compound  space group  system  functional  remark  theoretical bandgap energy [eV]  expt.
CsRbLiRhBr6  P3m1  -  DD-r2SCANH+SOC  -  4.4  -
HfNbWAl9  Fmm2  -  HSEsol  -  0.0  -
SnSi<sub>3</sub>Ge<sub>6</sub>  Cm, #8  at 2 GPa  DD-PBE0  -  0.6  -
BaWS<sub>4</sub>  I4<sub>1</sub>/a, #88  -  PBE0+SOC  -  3.1  -
NaLuO<sub>2</sub>  I4<sub>1</sub>/amd, #141  -  r2SCANh  -  5.5  -
ScAgSe<sub>2</sub>  R3m, #160  +1.5% strain applied along the [0001] axis  DFT-PBEsol  -  0.6  -
ScNbO4  C2/m  -  r2SCAN+D3(BJ)-ATM  -  3.8  ScNbO4 (P2/c): optical gap 4.8 eV (from a fit with excitons, not a Tauc plot, at room temperature, by diffuse reflectance, on a powder)
RbSiH3  P21/m  -  HISS  -  3.1  -
InAl3N3As  Pm  at 16 GPa  hybrid DFT (HSE06)  doubtful  0.3  -
scheelite ScVO<sub>4</sub>  -  +0.75% isotropic strain within the (001) plane  DFT (r2SCAN)  -  2.8  unstrained ScVO4 (I41/amd): optical gap 3.49 eV (77 K, lowest band of the luminescence excitation spectrum)
RuAlCl<sub>6</sub>  R-3m, #166  +1% strain applied along the [0001] axis  hybrid DFT (HSE06)  not the ground state  2.2  -
WMo<sub>3</sub>S<sub>8</sub>  P-6m2, #187  -  GFN1-xTB (tight binding)  doubtful: it relaxed to a cell whose proportions differ from the given one's by over 8%  0.7  -
SrTe<sub>2</sub>  I4/mcm, #140  with the lattice vectors of CaTe<sub>2</sub>  DFT (LDA)  -  0.0  -
post-perovskite MgSiO<sub>3</sub>  -  -  DD-r2SCANH  -  9.0  MgSiO3 (enstatite, Pbca): band gap 8.8 eV (300 K, normal-incidence specular reflectance)
NaGaIn<sub>2</sub>Br<sub>6</sub>  R-3, #148  with the lattice vectors of NaGaIn<sub>2</sub>Cl<sub>6</sub>  hybrid DFT (HSE06)  -  2.3  -
half-Heusler DyPdBi  -  -  hybrid DFT (HSE06)  not the ground state  0.0  -
In<sub>2</sub>O<sub>3</sub>  C2/m, #12  -  WC  -  0.5  In2O3 (bixbyite, Ia-3): optical gap 3.71 eV
PdIn  Pm-3m, #221  -0.8% strain applied along the [110] axis  WC  -  0.0  unstrained PdIn (B2, Pm-3m): band gap 0 eV (a metal, no gap)
TiPdZn2  F-43m  -  DFT (LDA)  -  0.0  -
Ta<sub>2</sub>NbC<sub>2</sub>Si  I4mm, #107  -  r2SCAN+SOC  -  0.0  -
ZrRh<sub>2</sub>Li  P4/mmm, #123  +3.6% shear, axes [110] and [001]  TPSS  -  0.0  -
CaGa<sub>2</sub>S<sub>2</sub>Se<sub>2</sub>  Cccm, #66  -  HSE12  -  3.6  -
Nb<sub>3</sub>Ag<sub>2</sub>  Fmmm, #69  -  hybrid DFT (HSE06)  -  0.0  -
Fe<sub>2</sub>Ga<sub>2</sub>S<sub>5</sub>  P-3m1, #164  -1.2% strain applied along the [11-20] axis  hybrid DFT (HSE06)  not the ground state  1.6  -